ceria (cerium dioxide), biaxial ε_∥ = -4.5%, (110) plane by mTASK -> calculated band gap E_g 2.55 eV [experiment: unstrained CeO2 (fluorite, Fm-3m): band gap 3.23 eV (diffuse reflectance)]